Calculations on Mg3SbN [Pm-3m] with HSE06 yield a computed least direct gap of 1.56 eV and a computed band gap with spin-orbit coupling of 1.26 eV. In the lab, Mg3SbN (Pm-3m) shows a smallest direct gap of 1.3 eV (film, 295 K, optical absorption onset).
With HSE06, we obtain for CuSbS [Pnma] a computed least direct gap of 0.64 eV and a computed band gap with spin-orbit coupling of 0.57 eV.
Calculations on SrGeO$_{3}$ [P$\bar{1}$] with HSE06 yield a computed least direct gap of 5.25 eV and a computed band gap with spin-orbit coupling of 5.25 eV. As measured, SrGeO3 (cubic perovskite, Pm-3m) has a smallest direct gap of 3.5 eV and a band gap of 2.7 eV.
Calculations on Bi$_{2}$GeSe$_{4}$ [R3m] with HSE06 yield a computed least direct gap of 0.46 eV and a computed band gap with spin-orbit coupling of 0.00 eV.
With HSE06, we obtain for ZrOTe [P4/nmm] a computed least direct gap of 1.57 eV and a computed band gap with spin-orbit coupling of 1.08 eV.
With HSE06, we obtain for CaLa$_{2}$S$_{2}$F$_{4}$ [I4/mmm] a computed least direct gap of 2.66 eV.
Calculations on Cu$_{2}$InBS$_{4}$ [I$\bar{4}$] with HSE06 yield a computed least direct gap of 2.45 eV and a computed band gap with spin-orbit coupling of 2.44 eV.
With HSE06, we obtain for LaBiO$_{3}$ [R3c] a computed least direct gap of 4.50 eV and a computed band gap with spin-orbit coupling of 3.91 eV.
Calculations on BaZnO$_{2}$ [P3$_{1}$21] with HSE06 yield a computed least direct gap of 3.95 eV.
Calculations on AgCuZnSiTe$_{4}$ [Pc] with HSE06 yield a computed least direct gap of 1.74 eV, a density of 5.65 g/cm³ and an energy above competing phases of -12 meV/atom.
With HSE06, we obtain for BaRhF$_{5}$ [C2/c] a computed least direct gap of 2.87 eV and a computed band gap with spin-orbit coupling of 2.83 eV.
Calculations on HfNbO4 [I41md] with HSE06 yield a computed least direct gap of 1.51 eV.
Calculations on BaPbO2 [C2/c] with HSE06 yield a computed least direct gap of 2.50 eV.
Calculations on Ca2TiO4 [Pbam] with HSE06 yield a computed least direct gap of 4.41 eV, a density of 3.77 g/cm³ and an energy above competing phases of 73 meV/atom.
With HSE06, we obtain for Na$_{2}$PdF$_{5}$ [C2/m] a computed least direct gap of 3.02 eV and a computed band gap with spin-orbit coupling of 2.96 eV.
Calculations on alpha'-Sr2SiO4 [Pnma] with HSE06 yield a computed least direct gap of 6.24 eV.
Calculations on Mg2CdWO6 [R3] with HSE06 yield a computed least direct gap of 4.47 eV, a density of 6.44 g/cm³ and an energy above competing phases of 24 meV/atom.
Calculations on SrZrSi2O7 [P21/c] with PBE0 yield a computed least direct gap of 7.56 eV, a density of 3.91 g/cm³ and an energy above competing phases of 0 meV/atom.
Calculations on CsCl$_{2}$F [P4/mmm] with r²SCAN+rVV10 yield a computed least direct gap of 2.95 eV.
Calculations on Ga$_{3}$O$_{3}$N [Imm2] with HSE06 yield a computed least direct gap of 2.41 eV and a computed band gap with spin-orbit coupling of 2.41 eV.
Calculations on GeP4Se8 [F-43m] with HSE06 yield a computed least direct gap of 1.33 eV and a computed band gap with spin-orbit coupling of 0.57 eV.
Calculations on Pb$_{2}$SnO$_{4}$ [P4$_{2}$/mbc] with HSE06 yield a computed least direct gap of 3.33 eV.
With HSE06, we obtain for GaAlN$_{2}$ [Pna2$_{1}$] a computed least direct gap of 4.40 eV, a computed band gap with spin-orbit coupling of 4.40 eV, a density of 4.76 g/cm³ and an energy above competing phases of 2 meV/atom.
Calculations on Zr3GeO8 [I-42m] with HSE06 yield a computed least direct gap of 5.93 eV and a computed band gap with spin-orbit coupling of 5.72 eV.
Calculations on Ca$_{3}$Ga$_{2}$Sn$_{3}$O$_{12}$ [I4$_{1}$/acd] with HSE06 yield a computed least direct gap of 3.94 eV.
Calculations on AgIn(SeO$_{4}$)$_{2}$ [C2/m] with r²SCANh yield a computed least direct gap of 2.76 eV, a computed band gap with spin-orbit coupling of 2.54 eV, a density of 4.83 g/cm³ and an energy above competing phases of 2 meV/atom.
With HSE06, we obtain for SbO(PO$_{4}$) [C2/c] a computed least direct gap of 4.94 eV.
Calculations on Mg$_{2}$CdTeSe$_{2}$ [Cmc2$_{1}$] with HSE06 yield a computed least direct gap of 2.82 eV and a computed band gap with spin-orbit coupling of 2.63 eV.
Calculations on MgZn$_{4}$Se$_{5}$ [P3m1] with HSE06 yield a computed least direct gap of 2.52 eV and a computed band gap with spin-orbit coupling of 2.38 eV.
With r2SCAN, we obtain for Ra$_{5}$Ta$_{4}$O$_{15}$ [P$\bar{3}$m1] a computed least direct gap of 3.69 eV.
Calculations on Ag$_{2}$HgSiSe$_{4}$ [I$\bar{4}$2m] with r2SCAN yield a computed least direct gap of 0.39 eV.
With HSE06, we obtain for hexagonal InGaO$_{3}$ [P6$_{3}$/mmc] a computed least direct gap of 3.58 eV and a computed band gap with spin-orbit coupling of 3.34 eV. Measurements on InGaO3 (β-Ga2O3 type, C2/m) find a band gap of 3.3 eV (approximate).